DFT results

| compound | symmetry | functional | formation energy per atom [eV/atom] | experiment |
|---|---|---|---|---|
| CO2 | R-3m | rev-vdW-DF2 | -1.35 | - |
| Sb$_2$ThY | I4$_1$/amd, #141 | r2SCAN+rVV10 | -1.25 | - |
| Al$_{12}$N$_{13}$W$_5$ | I$\bar{4}$m2, #119 | DFT-r2SCAN | -1.25 | - |
| GePd$_5$Sb | P4/mmm, #123 | vdW-DF-cx | -0.45 | - |
| Pu2C3-type diyttrium tricarbide | - | DFT-r2SCAN | -0.39 | - |
| MgN$_6$Sc$_3$Zr$_2$ | C2/m, #12 | DFT-r2SCAN | -1.97 | - |
| InS$_2$Y | R$\bar{3}$m, #166 | r2SCAN+rVV10 | -1.63 | - |
| Bi$_4$Na$_9$Tl$_3$ | Pm$\bar{3}$m, #221 | r2SCAN+rVV10 | -0.40 | - |
| CaDy$_{16}$HfS$_{19}$Se$_8$ | Cm, #8 | DFT-r2SCAN | -2.27 | - |
| Cs2TlPbF6 | Fm-3m | r2SCAN+rVV10 | -2.54 | - |
| L12 CrNi3 | Pm-3m | DFT-r2SCAN | 0.02 | - |
| N$_5$Sc$_6$ | C2/m, #12 | DFT-r2SCAN | -2.00 | - |
| AsSSc | P2$_1$/m, #11 | DFT-r2SCAN | -1.46 | - |
| C$_3$Nb$_4$S$_2$ | P$\bar{3}$m1, #164 | r2SCAN+rVV10 | -0.87 | - |
| Cu2SiS3 | Cmc21 | DFT-HSE06 | -0.58 | - |
| N$_3$ReV$_5$ | Cm, #8 | DFT-r2SCAN | -0.89 | - |
| Ir$_2$NiO$_6$ | P4$_2$/mnm, #136 | DFT (LDA) | -1.14 | - |
| Ge$_2$Te$_3$ | P$\bar{3}$1m, #162 | r2SCAN+rVV10 | -0.02 | - |
| germanium monophosphide | R$\bar{3}$m, #166 | DFT-r2SCAN | -0.01 | GeP (C2/m): formation enthalpy = -21 kJ/mol (298.15 K) |
| Os$_2$ScTi | Fm$\bar{3}$m, #225 | DFT-PBEsol | -0.49 | - |
| BaPtSrZn | R3m, #160 | rev-vdW-DF2 | -0.60 | - |
| MgNi | P4/mmm, #123 | DFT-PBEsol | -0.10 | - |
| Mo$_8$O$_{26}$Zr | P$\bar{1}$, #2 | DFT-r2SCAN | -2.19 | - |
| Ge$_3$O$_8$Ti | Cmmm, #65 | DFT-r2SCAN | -2.17 | - |
| Ag$_5$Li$_3$P$_8$Si$_4$ | P1, #1 | DFT-r2SCAN | -0.30 | - |
| LuTe2 | P-3m1 | rev-vdW-DF2 | -0.93 | - |
| barium cerium oxide | Pnma, #62 | DFT-r2SCAN | -3.43 | formation enthalpy = -1686.5 kJ/mol, or -3.4959 eV/atom (298.15 K, calorimetry) |
| ordered Hg$_{0.25}$Cd$_{0.25}$Zn$_{0.5}$S | I$\bar{4}$2m, #121 | DFT-r2SCAN | -0.73 | - |
| strontium hafnium oxide | P4mm, #99 | PBE0 | -3.44 | SrHfO3 (Pnma): formation enthalpy = -1784 kJ/mol (298 K, Kubaschewski's thermochemical tables) |
| Co$_7$NiSi$_{16}$ | Fm$\bar{3}$m, #225 | DFT-r2SCAN | -0.41 | - |
| diarsenic triselenide | R$\bar{3}$m, #166 | HSE06+D3 | -0.10 | As2Se3 (rhomb): formation enthalpy = -102.5 kJ/mol (298 K) |
| B$_3$Li$_3$Nd$_2$O$_9$ | P2$_1$/c, #14 | r2SCAN+rVV10 | -2.98 | - |